Relaxed structures from a DFT study of Na on Sn's site in SnO2 (P42/mnm)

They can include metastable forms and reference structures, such as a clean host or a free molecule. Learned potentials proposed many of the starting structures, and made any amorphous part.

A periodic cell (NaO48Sn23, charge -1, net moment 2 μB), relaxed in DD-RSH-CAM with forces of up to 0.25 eV/Å left:
72
Lattice="9.5187 0 0 0 9.5187 0 0 0 9.6027" pbc="T T T"
Na 9.517 0.003 -0.001
O 1.548 1.547 -0.001
O 1.477 6.212 0.017
O 3.308 8.043 0.017
O 7.973 7.972 -0.001
O 3.858 0.927 1.604
Sn 2.38 2.389 1.571
Sn 7.159 2.361 1.62
O 5.704 3.815 1.605
O 0.919 3.857 1.611
O 3.885 5.635 1.629
O 8.593 5.662 1.604
Sn 2.477 7.043 1.597
Sn 7.13 7.139 1.571
O 5.662 8.601 1.61
O 8.539 0.981 1.749
O 0.992 8.527 1.765
Sn 4.758 0.012 3.201
Sn 9.425 0.095 3.235
O 1.478 1.446 3.194
O 6.183 1.49 3.246
O 3.308 3.287 3.199
O 8.03 3.337 3.247
Sn 4.806 4.714 3.21
Sn 9.508 4.761 3.2
O 1.48 6.191 3.182
O 6.233 6.212 3.199
O 3.329 8.04 3.182
O 8.073 8.042 3.194
O 0.929 8.59 4.727
O 3.826 0.907 4.808
Sn 2.377 2.376 4.8
Sn 7.135 2.385 4.83
O 0.907 3.824 4.792
O 5.675 3.844 4.835
O 3.845 5.674 4.765
O 8.613 5.694 4.807
Sn 2.385 7.135 4.77
Sn 7.143 7.142 4.799
O 5.696 8.613 4.792
O 8.592 0.928 4.874
O 1.445 1.478 6.404
O 6.193 1.478 6.418
O 3.288 3.306 6.401
O 8.041 3.327 6.418
Sn 0.015 4.76 6.398
Sn 4.713 4.806 6.39
O 1.493 6.18 6.353
O 6.214 6.231 6.401
O 3.339 8.027 6.353
O 8.041 8.074 6.404
Sn 0.102 9.417 6.367
Sn 4.76 9.505 6.399
O 8.528 0.992 7.831
O 0.98 8.54 7.853
O 3.861 0.919 7.989
Sn 2.39 2.377 8.029
Sn 7.042 2.478 8.003
O 0.926 3.855 7.996
O 5.635 3.884 7.971
O 3.814 5.706 7.994
O 8.601 5.659 7.989
Sn 7.143 7.129 8.03
Sn 2.358 7.162 7.979
O 5.665 8.593 7.996
O 6.215 1.473 9.583
O 8.046 3.306 9.582
O 3.352 3.352 9.601
Sn 0.002 4.761 9.602
Sn 4.76 4.76 9.601
O 6.168 6.167 9.601
Sn 4.759 9.518 9.601

A periodic cell (NaO48Sn23, net moment 3 μB), relaxed in DD-RSH-CAM:
72
Lattice="9.5187 0 0 0 9.5187 0 0 0 9.6027" pbc="T T T"
O 6.208 1.473 0.015
O 8.051 3.301 0.018
O 3.811 0.922 1.585
Sn 7.041 2.473 1.597
O 0.926 3.806 1.582
O 5.613 3.868 1.624
O 3.803 5.684 1.599
O 8.61 5.653 1.613
Sn 7.137 7.125 1.576
Sn 2.359 7.158 1.62
O 5.657 8.601 1.608
Sn 2.454 2.446 1.656
O 1.001 8.564 1.736
O 8.54 1.004 1.766
O 1.462 1.491 3.185
O 6.173 1.484 3.179
O 3.315 3.335 3.241
O 8.036 3.326 3.179
Sn 0.006 4.754 3.204
Sn 4.739 4.834 3.216
O 1.491 6.17 3.24
O 6.227 6.242 3.196
O 3.338 8.023 3.243
O 8.053 8.077 3.187
Sn 0.104 9.423 3.229
Sn 4.754 9.501 3.204
O 8.604 0.933 4.726
O 3.817 0.903 4.793
Sn 2.372 2.37 4.8
Sn 7.132 2.379 4.771
O 0.905 3.816 4.807
O 5.696 3.86 4.763
O 3.861 5.695 4.836
O 8.616 5.697 4.793
Sn 2.38 7.131 4.828
Sn 7.162 7.16 4.8
O 5.698 8.615 4.806
O 0.935 8.603 4.874
Sn 4.756 0.005 6.395
Sn 9.424 0.103 6.37
O 1.492 1.46 6.415
O 6.171 1.49 6.36
O 3.336 3.314 6.359
O 8.024 3.337 6.356
Sn 4.835 4.738 6.383
Sn 9.502 4.753 6.396
O 1.485 6.172 6.42
O 6.243 6.225 6.404
O 3.327 8.035 6.421
O 8.079 8.051 6.412
O 1.006 8.54 7.834
O 8.565 0.999 7.863
Sn 2.447 2.452 7.944
O 3.807 0.924 8.018
Sn 7.16 2.358 7.979
O 0.923 3.81 8.014
O 5.685 3.802 8
O 3.87 5.612 7.976
O 8.603 5.655 7.992
Sn 2.474 7.04 8.003
Sn 7.126 7.136 8.024
O 5.655 8.609 7.987
O 1.499 1.498 9.601
O 3.313 3.312 9.601
Sn 4.758 4.756 9.601
Sn 9.508 4.774 9.601
O 1.474 6.207 9.584
O 6.164 6.162 9.601
O 3.302 8.05 9.582
O 7.955 7.953 9.601
Na 9.436 9.437 9.601
Sn 4.776 9.507 9.601
